A15-type V3Ge: theory against experiment

Band gap: lab: 0 eV (a metal, no gap) | calculated: AM05 0.00 eV; r2SCAN 0.00 eV; vdW-DF2 0.00 eV; PBE+SOC 0.00 eV; PBE 0.00 eV; LDA 0.00 eV; revPBE 0.00 eV; vdW-DF3-opt1 0.00 eV; vdW-DF-cx 0.00 eV; B3LYP 0.00 eV; PBEsol 0.00 eV; RPBE 0.00 eV; HSE06 0.00 eV; PBE0 0.00 eV
C44: lab: 72.3 GPa (4.2 K) | calculated: PBE 49.9 GPa; revTPSS 57.5 GPa; r2SCAN+D4 62.7 GPa; MS2 53.5 GPa; SCAN 57.1 GPa; revPBE+D3 63.3 GPa; LDA 60.7 GPa; r2SCAN 61.2 GPa; optB88-vdW 42.1 GPa; PBEsol 56.6 GPa; optB86b-vdW 49.4 GPa; vdW-DF3-opt2 49.1 GPa; r2SCAN+D3 63.1 GPa; rVV10 48.5 GPa
C11: lab: 297 GPa | calculated: vdW-DF-cx 253 GPa; PBEsol 252 GPa; r2SCAN+D4 299 GPa; PBE 246 GPa; vdW-DF2 218 GPa; rVV10 258 GPa; r2SCAN 294 GPa; BLYP 206 GPa; LDA 242 GPa; RPBE 240 GPa; r2SCAN+D3 318 GPa; optB86b-vdW 250 GPa; revPBE+D3 282 GPa; MS2 327 GPa